{"formula": "Ba2NbTiO6", "sg": "P4/mmm", "case": "+2.25% shear strain between [100] and [001]", "xc": "PBEsol", "N(E) within ~0.2 eV of EF [states/eV per atom]": 0.217, "strain energy per atom [meV atom⁻¹]": 2.069, "tangential stress [GPa]": 2.290}
{"formula": "Hf2BiKO6", "sg": "I-42m", "xc": "PBEsol", "electron band mass [mₑ]": 0.45}
{"formula": "ZrSiO4", "sg": "I41/amd", "case": "-3% uniaxial strain along [110]", "experimental value": "unstrained ZrSiO4 (I41/amd): volume 10.88 Å³/atom (diffraction)", "xc": "r²SCAN", "average volume per atom [Å³ per atom]": 10.9}
{"formula": "VNb2N3", "sg": "P-3m1", "xc": "PBE", "N(E) within ~0.4 eV of EF [states/eV per atom]": 0.663}